Crystal & Symmetry & Method & Remark & Computed VBM–CBM gap [eV] & lab value \\
\hline
magnesium tin arsenide (MgSnAs$_2$) & P-4m2, tetragonal & r²SCANh & - & 0.78 & - \\
Ag16PbMg7Ge8Se32 & P1 & HSEsol & - & 1.57 & - \\
rubidium gadolinium yttrium oxide (Rb$_2$GdYO$_4$) & P2/m, monoclinic & r²SCAN+rVV10 & - & 3.74 & - \\
Ba$_2$La$_5$As$_3$S$_4$ & R-3m, rhombohedral & r²SCAN & - & 0.00 & - \\
GeSi$_2$N$_4$ & I-42d, tetragonal & HSE & - & 4.86 & - \\
Zn$_2$SnSiN$_4$ & Pc, monoclinic & HSE & - & 2.88 & - \\
Rb2Ba4O5 & P-3m1 & HSE & - & 2.13 & - \\
Ag$_8$PbMg$_{16}$CdGa$_6$S$_{32}$ & P1, triclinic & r²SCANh & - & 1.74 & - \\
intermetallic ZrNi$_4$Cd & F-43m, cubic & BEEF-vdW & - & 0.00 & - \\
Li3YN2 & Ia-3 & HSE & - & 3.02 & - \\
W3Au2Si6 & Immm & r²SCAN & - & 0.00 & - \\
CsAlTe2 & I-42d & DD-RSH-CAM with spin-orbit coupling & - & 3.40 & - \\
intermetallic Nb$_8$W$_5$Ir$_3$ & Pmmm, orthorhombic & r²SCAN & - & 0.00 & - \\
sodium germanide & I4$_1$/a, tetragonal & HSE & - & 0.00 & - \\
Cd2Au2O7 & Fd-3m & HSE & - & 1.25 & - \\
Cd3TeSeS & P3m1, #156 & HSE & - & 0.87 & - \\
PtRuP$_8$F$_{24}$ & Amm2, orthorhombic & HSE06+D3 & - & 2.64 & - \\
nickel niobium oxide (Ni$_5$Nb$_3$O$_{12}$) & R3, rhombohedral & r²SCAN & - & 0.00 & - \\
Nb2MoO6 & P42/mnm & r²SCAN+rVV10 & - & 0.12 & - \\
SnOF$_2$ & Pnma, orthorhombic & r²SCAN+rVV10 & - & 3.14 & - \\
KY$_2$PS$_2$ & P-3m1, trigonal & HSE & - & 1.54 & - \\
Li$_{11}$CuZr$_4$Nb$_4$Te$_8$O$_{48}$ & P1, triclinic & r²SCANh & - & 1.61 & - \\
lead(II) oxide & R-3, rhombohedral & SCAN & - & 2.43 & PbO (litharge (α, tetragonal), P4/nmm): band gap = 1.9 eV \\
SmZnAsO & P4/nmm, tetragonal & HSE & 4f levels left out & 1.77 & band gap = 1.9 eV (optical) \\
Cs$_2$Na$_2$SnSi$_{11}$As$_{10}$P$_2$ & P1, triclinic & G0W0 with spin-orbit coupling & - & 2.02 & - \\
sodium molybdenum oxide (Na$_3$MoO$_5$) & P4$_2$/ncm, tetragonal & r²SCAN+U & - & 1.79 & - \\
beryllium selenide (Be$_8$Se$_9$) & C2/c, monoclinic & HSE & - & 2.23 & - \\
Zn$_2$InSbTe$_2$ & Imm2, orthorhombic & G0W0 with spin-orbit coupling & - & 1.33 & - \\
thallium lanthanum selenide (TlLaSe$_2$) & R-3m, rhombohedral & HSE & - & 2.20 & - \\
magnesium beryllium telluride (MgBe$_3$Te$_4$) & Pmc2$_1$, orthorhombic & r²SCAN+rVV10 & - & 2.55 & - \\
Cu$_2$BeSiS$_4$ & I-4, tetragonal & HSE & - & 2.99 & - \\
Ho3Ga5 & Cmcm & r²SCANh & 4f levels left out & 0.00 & - \\